At the r2SCAN level, ordered Hg0.25Zn0.75Se [Pmn21] shows a theoretical band-gap energy of 1.1 eV.

At the r2SCAN+rVV10 level, B2MgO8Si2 [P-1] shows a theoretical band-gap energy of 5.3 eV.

According to HSE06, Al3Cr4Mg4S16Sc [P2/m] has a theoretical band-gap energy of 2.7 eV.

At the HSE06 level, kalicinite (potassium hydrogen carbonate) shows a theoretical band-gap energy of 7.2 eV.

At the r2SCAN level, HfNi2Si [Pnma] shows a theoretical band-gap energy of 0.0 eV.

At the r2SCAN level, samarium(III) arsenate (SmAsO4) [I41/a] (remark: 4f levels left out) shows a theoretical band-gap energy of 5.0 eV.

According to r2SCAN, Au4LaZn6 [P-6m2] has a theoretical band-gap energy of 0.0 eV.

According to r2SCAN0, AlBa24O36Sr11 [Pm] has a theoretical band-gap energy of 1.9 eV.

According to HSE06, CuGa5Se8 [C2] has a theoretical band-gap energy of 1.4 eV.

According to r2SCANh, Cr2SiO4 [Fddd] has a theoretical band-gap energy of 3.5 eV.

According to HSE06, Ti2BN [Cmcm] has a theoretical band-gap energy of 0.0 eV.

At the r2SCAN level, La4N4OSr [I4/mmm] shows a theoretical band-gap energy of 0.4 eV.

At the r2SCAN level, Al2LiMgPd2 [Pmc21] shows a theoretical band-gap energy of 0.0 eV.

At the HSE06 level, Hg6TeTl2 [C2/c] shows a theoretical band-gap energy of 0.0 eV.

At the HSE06 level, BaCe2EuO6 [Pmc21] shows a theoretical band-gap energy of 1.5 eV.

According to HSE06, AgPS [Pbcn] has a theoretical band-gap energy of 1.8 eV.

At the HSE06 level, CoSn15Te16 [P1] shows a theoretical band-gap energy of 0.0 eV.

According to r2SCAN, Ba8C8F16O24TcZn7 [Pm] has a theoretical band-gap energy of 0.9 eV.

At the r2SCAN+rVV10 level, Rb2BaCl6 [P-1] shows a theoretical band-gap energy of 2.9 eV.

At the r2SCAN level, HgLa3O2 [P4mm] shows a theoretical band-gap energy of 0.0 eV.

At the HSE06 level, CdInBr3 [Pnma] shows a theoretical band-gap energy of 2.7 eV.

According to PBEsol, Hf2SbSc [Cmcm] has a theoretical band-gap energy of 0.0 eV.

At the HSE06 level, Bi3I2O4Rb [Amm2] shows a theoretical band-gap energy of 2.6 eV.

At the evGW0 level, ordered MgSnAs1.5P0.5 [C2] shows a theoretical band-gap energy of 1.8 eV.

According to HSE06, Sr4BiO7 [P21] has a theoretical band-gap energy of 2.4 eV.

According to r2SCAN+rVV10, Mo7OsSe16 [P1] (spin-restricted) has a theoretical band-gap energy of 0.4 eV.

At the HSE06 level, ordered Mg0.2Hg0.8Te [I-4m2] shows a theoretical band-gap energy of 0.4 eV.

According to r2SCAN, Ti7VO8(SO4)8 [P1] has a theoretical band-gap energy of 1.0 eV.

According to HSE06, Cu4Mn6O15S4Sr8 [C2/m] has a theoretical band-gap energy of 0.0 eV.

At the HSE06 level, KNbO3 [Amm2] shows a theoretical band-gap energy of 3.4 eV.

According to r2SCAN, Sb2SrZn2 [P-3m1] has a theoretical band-gap energy of 0.0 eV. In experiments on it, the band gap is 0.27 eV (polycrystal, thermal gap from the Seebeck maximum).

At the HSE06 level, CuGaSe3Zn [Cm] shows a theoretical band-gap energy of 1.2 eV.